First-principles data

Crystal, Space group, System, Functional, Remark, Result, measured
W4Se7Te, P3m1, -, PBE+D3(BJ), -, a-axis lattice constant 3.305 angstrom; c lattice constant 25.82 angstrom; crystal density 9.622 g/cc; mean nearest-neighbor separation 2.551 angstrom; minimum first-shell distance around Se 2.531 angstrom; longest Se bond length in the first coordination shell 2.539 angstrom, -
PdAu3Sn, P3m1, (0001) plane strained biaxially by -1.5%, DFT-r2SCAN, -, "DOS within ~0.2 eV of EF 0.410 states/eV per atom; average in-plane normal stress (+ tensile, − compressive) -1.981 GPa", -
BiTaO4 (bismuth tantalate), Cmmm, -, DFT-PBE, -, E_f -2.1 eV per atom, -
PbCdSe2, P-6m2, -, PBE+D3(BJ), -, a-axis lattice constant 4.327 angstrom; c lattice constant 16.58 angstrom; crystal density 5.900 g/cc; mean nearest-neighbor separation 2.707 angstrom, -
TaSe2, -, "sheet, +1% uniaxial strain in its plane, at right angles to a shortest lattice vector", PET-MAD-S 1.6 (machine-learned potential), -, softest optical mode frequency at q = 0 (negative if unstable) 124.7 cm-1, -
Ti2WAl5, Pmm2, (001) plane strained biaxially by -2%, DFT-PBEsol, -, cell volume per atom 15 A^3/atom, -
FeIr2Ni4Ge, P4/mmm, -, MACE-MPA-0 (machine-learned potential), -, compression modulus 221 GPa, -
Ga2SeS, -, "sheet, biaxially strained in plane by +4%", PBE+D3, -, "strain energy 25.56 meV atom⁻¹; average in-plane stress σ2D (+ tensile, − compressive) 3.063 N/m", -
wurtzite aluminum antimonide, -, (11-20) plane strained biaxially by -0.5%, DFT-PBE, -, calculated band gap 0.9 eV, "unstrained AlSb (sphalerite, F-43m): band gap 1.58 eV (300 K, indirect)"
TiSiC2, P3m1, -, AM05, doubtful: it includes the strain energy of another functional's geometry, E_f -0.1 eV per atom, -
SnMoSSe3, P3m1, -, rev-vdW-DF2, -, DOS within ~0.2 eV of EF 0.354 states/eV per atom, -
Fe7Pt4Ni3, Pm, -, RPBE, -, total magnetic moment per atom 1.6 μB per atom, -
ScNbO4 (scandium niobate), P-4m2, -, PBE0, -, calculated band gap 4.1 eV, "ScNbO4 (P2/c): optical gap 4.8 eV (from a fit with excitons, not a Tauc plot, at room temperature, by diffuse reflectance, on a powder)"
Fe2CoPd, P4/mmm, -, DFT-PBEsol, -, cell volume per atom 12 A^3/atom, -
BaZrTe3, P6_3/mmc, -, DFT (LDA), -, DOS within ~0.2 eV of EF 0.418 states/eV per atom, -
Cr3Ru3B, Fd-3m, -, DFT-PBE, -, cell volume per atom 12 A^3/atom, -
WMoP2I2, Pmc2_1, (010) plane strained biaxially by -1.5%, optB88-vdW, -, DOS within ~0.4 eV of EF 0.600 states/eV per atom, -
CaAuAs, P6_3/mmc, -, MACE-MPA-0 (machine-learned potential), without LO-TO splitting, highest optical phonon frequency at Γ 182 cm-1, -
InGaSb2, P3m1, -, DFT-r2SCAN, -, cell volume per atom 32 A^3/atom, -
ScInN2, P4/mmm, +3.6% uniaxial deformation along [110], DFT-HSE06, -, calculated band gap 1.2 eV, -
Sn3Sb4, Fd-3m, at 3 GPa, BLYP, doubtful: it includes the strain energy of another functional's geometry, H − H(P63/m) -53.32 meV atom⁻¹, -
ScAl5N6, R3, (11-20) plane strained biaxially by +1%, DFT (LDA), -, "strain energy 2.003 meV atom⁻¹; average in-plane normal stress (+ tensile, − compressive) 3.092 GPa", -
Lu2NiSi4O12, C2/m, -, PBE+U, -, E_f -3.3 eV per atom, -
CaV2Al2O7, C2/c, -, PBE+U, -, largest on-site spin moment 1.880 μ_B, -
rutile titania, -, -, DFT-PBEsol, doubtful, static relative permittivity 442, "static permittivity 114 (rutile, pigment)"
GaBP2, P3m1, -, DFT-r2SCAN, -, arithmetic mean of the Voigt and Reuss shear moduli 84.75 GPa; E_VRH 203.4 GPa; elastic tensor component C11 223.2 GPa; elastic tensor component C12 51.94 GPa; elastic tensor component C13 39.21 GPa, -
RbKGeF6, P3m1, -, vdW-DF, -, cell volume per atom 16 A^3/atom, -
monoclinic dicopper tin trisulfide, -, "-3.6% [010] uniaxial strain, lateral dimensions fixed", DFT (LDA), -, calculated band gap 0.0 eV, -
FeF2 (ferrous fluoride), P4_2/mnm, in the CoF2 lattice, DFT-HSE06, -, largest on-site spin moment 3.738 μ_B, "unstrained FeF2 (P42/mnm): ordered moment 4.05 μB (for Fe, at a low temperature)"
NaCuF2, P4/mmm, -, DFT (LDA), -, compression modulus 89 GPa, -
HfVN2, P-6, -, PET-OMat-S (machine-learned potential), -, cell volume per atom 11 A^3/atom, -
ZrGe2N4, R3m, -, HSE06@PBE, -, calculated Eg (direct) 1.970 eV, -